Computed values

Compound & Space group & System & experiment & Theory & Remark & Result \\
\hline
TlGaS2 & - & sheet & - & PBEsol & - & lowest ω_opt(Γ) (< 0 if imaginary) 46.64 cm^-1 \\
Al₄B₃P₇ & Cm & (001)-plane biaxial strain: +0.5% & - & PBE+D3 & doubtful & effective mass of electrons 0.33 m0 \\
rock-salt caesium chloride & - & at p = 4 GPa & CsCl (Pm-3m) at ambient pressure: band gap 8.3 eV & PBE0@PBE & - & computed smallest direct gap 7.126 eV \\
rubidium potassium niobium oxide (RbKNb₂O₆) & P4/mmm & - & - & r²SCAN & - & unit-cell edge length a 5.683 angstrom; cell parameter along the c axis 4.018 angstrom; mass density 5.200 g/cm³; average nearest-neighbor distance 2.174 angstrom; shortest Rb nearest-neighbour distance 2.842 angstrom; distance from rubidium to the furthest atom in its first coordination sphere 2.853 angstrom \\